Computed values

- hexagonal Cu1 Ti1 (P-6m2), ε<sub>biax</sub> = -1.6% in the (0001) plane: MACE-MPA-0 (machine-learned potential) volume 14 Å³ per atom [observed: unstrained Cu1 Ti1 (P4/mmm): volume 14.08 Å³/atom (diffraction)]
- hexagonal Hf1 Pt6 Si6 (P6/mmm), at p = 10 GPa: TPSS volume 15 Å³ per atom
- rhombohedral Cd1 Mg1 S2 (R3m): DFT (PBE) volume 25 Å³ per atom
- rhombohedral K4 P2 Zn1 (R-3m): DFT (PBEsol) volume 33 Å³ per atom [observed: volume 34.53 Å³/atom (diffraction)]
- L21 MnNi<sub>2</sub>Sb: DFT (PBE) volume 14 Å³ per atom [observed: volume 13.50 Å³/atom (diffraction)]
- rutile MgF2 (P42/mnm), -0.5% biaxial strain in the (001) plane: PET-MAD-S 1.6+D3(BJ) (machine-learned potential) volume 11 Å³ per atom [observed: unstrained MgF2 (P42/mnm): volume 10.88 Å³/atom (diffraction)]
- 2H-AlCuO<sub>2</sub> (P6<sub>3</sub>/mmc): PET-OMat-S (machine-learned potential) volume 10 Å³ per atom [observed: volume 9.99 Å³/atom (diffraction)]
- ZrCl4 (P2/c): PET-MAD-S 1.6+D3(BJ) (machine-learned potential) volume 27 Å³ per atom [observed: volume 27.82 Å³/atom (diffraction)]
- trigonal Au3 Co2 In3 (P3m1), +1.5% strain applied along the [0001] axis: rVV10 volume 22 Å³ per atom
- Ga4AlP2As3 (R3m), -2.25% biaxial strain in the (0001) plane: DFT (PBEsol) volume 21 Å³ per atom
- V6OsGe (Pm-3), -1.5% uniaxial strain along [110]: MACE-MPA-0 (machine-learned potential) volume 13 Å³ per atom
- MoCo2 (Fd-3m): r2SCAN meta-GGA (remark: doubtful) volume 12 Å³ per atom
- rock-salt magnesia: DFT (PBE) volume 10 Å³ per atom [observed: volume 9.35 Å³/atom (300 K, diffraction)]
- rhombohedral Sb8 Te9 (R-3m): DFT-LDA volume 31 Å³ per atom [observed: volume 31.85 Å³/atom (293 K, diffraction)]
- B2 IrAl (Pm-3m), at 2 GPa: vdW-DF-C09 volume 13 Å³ per atom
- Zn3P2O8 (C2/c), +2.4% uniaxial strain along [001]: DFT (PBE) volume 14 Å³ per atom [observed: unstrained Zn3P2O8 (C2/c): volume 12.80 Å³/atom (diffraction)]